Simulation summary

optB88-vdW predicts that L12 Ag$_3$Mg (ε$_{biax}$ = +0.5% in the (001) plane) has a calculated band gap of 0.00 eV. DFT-PBE gives CdZnTe2 (P3m1) (+1% biaxial strain in the (0001) plane) a directional harmonic mean hole mass ⟨1/m$_h$*⟩⁻¹ of 0.169 m_e, an energy difference ΔE with respect to the unstrained lattice of 1.197 meV/atom and a mean biaxial stress (tension positive) of 0.707 GPa. AM05 gives CdAu$_3$ (Pm-3m, No. 221) (at a pressure of 12 GPa) a lowest zone-center optical phonon frequency (negative if imaginary) of 95.22 cm^-1. PET-OMat-S (machine-learned potential) predicts that NiRuAl5 (R3m) has a formation energy of -0.23 eV atom⁻¹. SevenNet-0 (machine-learned potential) gives ordered In$_{0.5}$Al$_{1.5}$O$_3$ (R3, No. 146) a formation energy of -2.62 eV atom⁻¹. GFN1-xTB (tight binding) predicts that AlB3N3As (Imm2) (remark: doubtful: it relaxed to a cell whose proportions differ from the given one's by over 8%) has a directional harmonic mean hole mass ⟨1/m$_h$*⟩⁻¹ of 0.704 m_e. DFT-PBEsol gives TiCuKN2 (P-4m2, #115) (+1% biaxial strain parallel to (001), zero out-of-plane strain) a directional harmonic mean hole mass ⟨1/m$_h$*⟩⁻¹ of 1.408 m_e, an energy difference ΔE with respect to the unstrained lattice of 1.993 meV/atom and a mean biaxial stress (tension positive) of 2.679 GPa. DFT-PBEsol predicts that ordered SnHf$_{0.5}$Zr$_{0.5}$O$_3$ (P4/mmm, No. 123) has a formation energy of -2.40 eV atom⁻¹. WC predicts that ordered Mg$_{0.25}$Cd$_{0.25}$Zn$_{0.5}$S (P3m1, No. 156) has a directional harmonic mean hole mass ⟨1/m$_h$*⟩⁻¹ of 0.517 m_e. In experiments on unstrained MgO (Fm-3m), the static permittivity is 9.65 (298 K, dielectric measurement). DFT-PBE predicts that MgO (Pm-3n, No. 223) (ε$_{biax}$ = -1% in the (001) plane) has a static ε$_r$ of 4.6. DFT-PBEsol predicts that Zr2Mo5CrN8 (P2/m) (+3.6% biaxial strain in the (001) plane, other dimensions held) (remark: doubtful) has a largest single-site spin moment (m$_{max}$) of 1.782 μB and an energy difference ΔE with respect to the unstrained lattice of 50.99 meV/atom. PET-OMAD-S (machine-learned potential) predicts that GaAl2PAs2 (I-4m2) has a lowest zone-center optical phonon frequency (negative if imaginary) of 76.05 cm^-1. Experiment gives GaP (F-43m) a Knoop hardness of 945 kgf/mm² (zincblende), a longitudinal speed of sound of 6.33 km/s, a transverse speed of sound of 3.75 km/s and a Debye temperature of 445 K (cubic, 300 K). PET-MAD-S 1.6 (machine-learned potential) predicts that zinc-blende GaP (F-43m, No. 216) has an empirically estimated Vickers hardness of 7.506 GPa, a polycrystalline longitudinal sound velocity of 5.909 km s⁻¹, a transverse sound velocity v$_t$ of the polycrystalline aggregate of 3.467 km s⁻¹ and a θ$_D$ from elastic constants of 420.0 K. DFT-r2SCAN predicts that Heusler ZnNi$_2$Ge has a volume per atom of 11.8 Å^3/atom. PBE+U gives PbNbSr$_2$O$_6$ (P4/mmm, No. 123) a density of electronic states g(E) within roughly 0.2 eV on either side of the Fermi level of 0.088 states/eV per atom. DFT-r2SCAN predicts that CsNbS3 (Pm-3m) has a volume per atom of 23.9 Å^3/atom.